First-principles data

- Fe₆BGe₂ (P6̄2m), point defect Si(Ge), 1 out of 6: r2SCAN meta-GGA lattice constant a 6.263 Å, lattice constant c 2.982 Å, mean distance from the doped site to its 9 nearest neighbours 2.419 Å, change in volume per atom -1.004 %
- VCr₃MgS₈ (R3m), point defect Ti(Cr), 1 out of 6: PBEsol+DMFT largest lasting moment of a d shell in the paramagnet 3.055 μB, largest instantaneous moment of a d shell 3.289 μB
- CdCu₂SiSSe₃ (Cm), (010)-oriented surface, 11.9-Å-thick slab: HSE06 hybrid DFT calculated smallest direct gap 2.087 eV
- Ti₃HfSi₄ (Pmc2₁): PET-OMat-S (machine-learned potential) volume 16 Å³/atom
- PtNi (P3m1): MGGAC density of states within about 0.2 eV of the Fermi level 0.677 states/eV per atom, spin polarisation near the Fermi level -47.74 %, largest spin moment on one atom 1.151 μB; vs experiment: Ni0.5Pt0.5 (alloy, Fm-3m): ordered moment = 0.28 μB (for Ni, magnetic diffuse neutron scattering)
- Sn₄Ge₉Si₃ (P1), neutral point defect V(Si) (next to 3 Ge and 1 Sn), 32-atom cell, μi = μi(pure element): MACE-MPA-0 (machine-learned potential) defect formation energy 0.9 eV
- PtPdFe₂Hf₄Sb₄ (I4̄): vdW-DF3-opt2 volume 20 Å³/atom
- In₅Rh₂ (C2/m), (110)-oriented surface, 11.1-Å-thick slab: DFT-LDA work function 4.3 eV
- Zn₂Cd₃S₃Te₂ (Cm), point defect Al(Cd) (site 2 of 3), 1 out of 9: r2SCAN+D3(BJ)-ATM (remark: doubtful) substitution energy 0.7 eV
- titanium orthosilicate (Cmmm): PET-OMAD-S (machine-learned potential) volume 9 Å³/atom
- MoZr₃Si₂ (Pmc2₁), point defect Mn(Mo), 1 out of 4: PBEsol+DMFT largest lasting moment of a d shell in the paramagnet 2.289 μB, largest instantaneous moment of a d shell 2.937 μB
- Zn₂PbCs₂S₄ (C2/m), (010)-oriented surface, 6.1-Å-thick slab: HSE03+SOC calculated band gap 2.1 eV
- MoLuO₄Cl (P1̄), (001)-oriented surface, 13.0-Å-thick slab: r2SCAN+SOC surface energy 0.4 J/m2
- CoAuSn4 (P4/mmm): BEEF-vdW density of states within about 0.2 eV of the Fermi level 0.487 states/eV per atom
- CaAl2Se4 (Cccm): DSH calculated widest gap near the Fermi level 4.484 eV, calculated gap between filled and empty levels 4.484 eV
- SnSi₆C (P3m1), neutral point defect V(Si) (site 2 of 6), 32-atom host supercell: GFN1-xTB (tight binding) density of states within about 0.4 eV of the Fermi level 0.412 states/eV per atom
- BiY₂SbO₈ (Cmmm): HSE06 hybrid DFT calculated gap between filled and empty levels 1.903 eV
- LaTa2Si2C (P4/mmm): optB86b-vdW density of states within about 0.4 eV of the Fermi level 0.533 states/eV per atom
- Na2Li2CaBi2 (R-3m), Si substituting for Bi, 1 in 8: r2SCAN+SOC substitution energy 1.9 eV
- ZrMgNa₂Se₄ (P2/m), neutral point defect Mgᵢ, 32-atom cell, μi = μi(pure element): MACE-MPA-0+D3(BJ) (machine-learned potential) defect formation energy 0.6 eV
- CdCu₂SiS₂Se₂ (Fmm2), (110)-oriented surface, 11.1-Å-thick slab: MACE-MPA-0 (machine-learned potential) surface energy 0.5 J/m2
- wurtzite cadmium telluride, point defect Ge(Te), 1 out of 18: r2SCAN meta-GGA calculated widest gap near the Fermi level 0.892 eV, calculated gap between filled and empty levels 0.000 eV; vs experiment: CdTe (P63mc): band gap = 1.47 eV (film, UV-Vis absorption)
- La₃Te₂S (P3̄m1): DFT-LDA (remark: doubtful: it includes the strain energy of another functional's geometry) energy of formation -1.8 eV/atom
- AgIr₃La₂Sb₄ (C222): r2SCAN+SOC density of states within about 0.4 eV of the Fermi level 0.455 states/eV per atom